First-principles data

Task: estimate the LDA result for Mg2Sc2Au3Zn [P-4m2, tetragonal].
Answer: enthalpy of formation -0.69 eV per atom

Task: estimate the PBEsol result for Li4RaSb2 [R-3m, rhombohedral] ((0001) biaxial strain, ε = +1%).
Answer: energy relative to the unstrained structure 1.207 meV atom⁻¹ and mean in-plane stress (negative in compression) 0.761 GPa

Q: What does HSE12s give for spinel Ni2GeO4?
A: The calculated band gap is 4.55 eV.

Task: estimate the SG4 result for La4Pt4MgCd [C2/m, monoclinic].
Answer: enthalpy of formation -0.86 eV per atom

Task: estimate the GFN1-xTB (tight binding) result for Pb3CdTe4 [Pmmm, orthorhombic] ((001) biaxial strain, ε = +1%).
Answer: lowest optical-branch frequency at the BZ center (negative for an imaginary mode) 15.72 cm^-1

Q: What does r²SCAN+D3(BJ)-ATM give for Rb2NaTa3O9 [P-3m1, trigonal]?
A: The lowest optical-branch frequency at the BZ center (negative for an imaginary mode) is -81.66 cm^-1, the mean clamped-ion dielectric constant is 4.987, the n∞ (orientational average) is 2.233 and the extraordinary minus ordinary refractive index is -0.004.

Q: What does HSE06 give for spinel CdIn2O4 ((110) biaxial strain, ε = -2%)?
A: The calculated smallest valence-to-conduction band gap at the same k-point is 2.662 eV.

Q: What does vdW-DF3-opt1 give for HfSnSe3Te [P3m1]?
A: The mean atomic volume is 26.4 Å³ per atom.

Task: estimate the PBEsol result for YCu3Al2 [Cmmm, orthorhombic].
Answer: enthalpy of formation -0.43 eV per atom

Task: estimate the PBEsol result for SnGe2SiS8 [P-4].
Answer: conduction-band effective mass 0.56 mₑ

Q: What does B3LYP give for Be4Si3CN8 [C2, monoclinic] (under uniaxial strain of -3.6% in the [001] direction)?
A: The calculated band gap is 5.56 eV.

Task: estimate the PBEsol result for Na2MgCdAs2 [P-4m2].
Answer: Hill shear modulus 20.35 GPa, VRH-averaged elastic modulus E 51.35 GPa, C11 80.63 GPa, C12 9.01 GPa and C13 19.55 GPa

Q: What does PBEsol give for TbRu2B2 [I4/mmm, tetragonal] (under uniaxial strain of -0.5% in the [110] direction)?
A: The lowest optical-branch frequency at the BZ center (negative for an imaginary mode) is 101.0 cm^-1.

Task: estimate the LDA (VWN) result for beta-W-type Nb3In ((110) biaxial strain, ε = +1%).
Answer: calculated band gap 0.00 eV
Experiment gives unstrained Nb3In (Pm-3n) a band gap of 0 eV (a metal, no gap).

Task: estimate the PET-MAD-S 1.6+D3(BJ) (machine-learned potential) result for monoclinic GaTe [C2/m, monoclinic].
Answer: lowest optical-branch frequency at the BZ center (negative for an imaginary mode) 43.76 cm^-1

Q: What does HSE06 give for 6H-SiC?
A: The lowest optical-branch frequency at the BZ center (negative for an imaginary mode) is 146.4 cm^-1.